Calculated properties

| formula | symmetry | system | experimental value | theory | calculated band gap [eV] |
|---|---|---|---|---|---|
| thallium gallium disulfide (TlGaS2) | - | freestanding sheet, isotropic in-plane strain of +2% | - | HSE06@PBE | 1.94 |
| Co2NiSi6 | I4/mmm | - | - | BLYP | 0.00 |
| LaLuSc2O6 | R3 | - | - | HSE06 | 5.84 |
| InGaS2 | R3m | on the lattice of InGaSe2 | - | HSE06@PBE | 1.11 |
| Sn4S7Se | Pm | - | - | PBE+D3(BJ) | 0.97 |
| Cd1 Hg1 Se2 Te2 Zn2 | Cmm2, #35 | - | - | r2SCAN | 0.57 |
| Li2 O6 Os1 Ta1 | R3, #146 | (0001) plane strained biaxially by +2.4% | - | LDA | 0.00 |
| ZnPb | R-3m | - | - | PBE | 0.00 |
| Al4 As7 Ga3 | R3m, #160 | R3m chemical order, 43% hetero-pairs | - | PBE+D3(BJ) | 0.74 |
| Au2 Cl3 Cs2 I3 | Fmm2, #42 | - | - | PBE | 0.67 |
| In1 S2 Sc1 Se1 | P2/m, #10 | - | - | PBE | 0.00 |
| Bi1 Fe1 La2 O6 | R-3, #148 | [1-100] axis strained uniaxially by +0.8% | - | r2SCAN | 0.69 |
| B2 In1 N4 Y1 | Cm, #8 | - | - | HSE06@PBE | 1.86 |
| Sn3N4 | P31c | - | Sn3N4 (γ, spinel, Fd-3m): band gap = 1.55 eV | PBE0 | 1.99 |
| zinc-blende GeC | F-43m | +1% biaxial strain in the (001) plane | - | GW (G0W0@PBE) | 2.07 |
| Hf1 O9 Pb3 Ti2 | P4/mmm, #123 | - | - | PBEsol | 1.63 |
| Nb3 O8 W1 | P2/m, #10 | (001) plane strained biaxially by +1% | - | PBE | 0.00 |
| Cs1 La1 Mo1 O5 | P4/nmm, #129 | at p = 6 GPa | - | HSE06@PBE | 4.93 |
| Hg1 S2 Zn1 | P3m1, #156 | - | - | HSE06 | 1.37 |
| Cu6 Nb1 Se8 Ta1 | P-42m, #111 | - | - | HSE06 | 2.30 |
| defect chalcopyrite cadmium thioaluminate | - | (110) plane strained biaxially by -1% | unstrained CdAl2S4 (I-4): band gap = 3.94 eV (single crystal, 85 K, transmittance and reflectance) | rSCAN | 3.51 |
| LaYO3 | P3m1 | at 10 GPa | - | PBEsol | 4.04 |
| 2H-WSe2 | P63/mmc | - | band gap = 1.22 eV (indirect) | GW (G0W0@PBE) | 1.28 |
| Ga1 N4 Sc2 Y1 | R3m, #160 | in the YSc2InN4 lattice | - | PBE | 0.68 |